Computed values

formula  symmetry  system  theory  remark  result  experiment
r-boron nitride  R3m, No. 160  sheet, 1 layer thick  MS2  -  calculated smallest direct gap 5.224 eV  BN (hexagonal (h-BN), P63/mmc): smallest direct gap = 6.45 eV (film, doped, 300 K, photocurrent excitation spectroscopy)
rhombohedral Pt-Ni-Al compound PtNi3Al4  R3, No. 146  gallium substitutional on aluminum (next to 6 Al, 6 Ni and 1 Pt), 12.5% Ga doping  PW91  doubtful  DOS within ~0.4 eV of E_F 0.263 states/eV per atom  -